Calculated properties

With HISS+SOC, we obtain for HfZr₄Ag in P4/mmm a density of states within about 0.2 eV of the Fermi level of 0.819 states/eV per atom. With GGA-PBEsol, we obtain for MnSi₂ in P6₄22 a density of states within about 0.2 eV of the Fermi level of 0.388 states/eV per atom, a spin polarisation near the Fermi level of 76.47 % and a largest spin moment on one atom of 1.063 μB. Calculations on ZrRuAg2 in P4/mmm with vdW-DF-cx yield a density of states within about 0.2 eV of the Fermi level of 0.155 states/eV per atom. Calculations on PdCo₃Si₄ in R3 with TASK yield a density of states within about 0.2 eV of the Fermi level of 0.397 states/eV per atom. Calculations on Nb5Cr in P4/mmm with GGA-PBEsol yield a density of states within about 0.2 eV of the Fermi level of 1.290 states/eV per atom. Calculations on LaNiAuGa in R3m with rev-vdW-DF2 yield a density of states within about 0.2 eV of the Fermi level of 0.656 states/eV per atom and a mean Fermi velocity of 4.399 10⁵ m/s. With HSE, we obtain for TiRuPt in P6₃/mmc a density of states within about 0.2 eV of the Fermi level of 0.401 states/eV per atom. Calculations on LaNi₂Al₃ in P6/mmm with r²SCAN yield a density of states within about 0.2 eV of the Fermi level of 0.636 states/eV per atom. With HSE, we obtain for half-Heusler CoNbSb in F-43m (remark: doubtful: the cells may be in different spin or electronic states, so their differences needn't come from the stated change) a density of states within about 0.2 eV of the Fermi level of 0.768 states/eV per atom and a mean Fermi velocity of 3.859 10⁵ m/s. With GGA-PBEsol, we obtain for Pd₃In in Pm3̄m ([110] axis strained uniaxially by +1.6%) a density of states within about 0.2 eV of the Fermi level of 0.823 states/eV per atom, a mean Fermi velocity of 3.534 10⁵ m/s, an energy relative to the unstrained cell of 1.335 meV/atom and a uniaxial stress, positive in tension of 1.723 GPa. With LDA, we obtain for Sr2CuO4 in I4/mmm a density of states within about 0.2 eV of the Fermi level of 0.635 states/eV per atom. Calculations on FeAl in Cmcm with HSE yield a density of states within about 0.2 eV of the Fermi level of 0.223 states/eV per atom, a spin polarisation near the Fermi level of -15.35 % and a largest spin moment on one atom of 2.768 μB. Measurements on FeAl (Pm-3m) find an ordered moment of 0 μB (for Fe).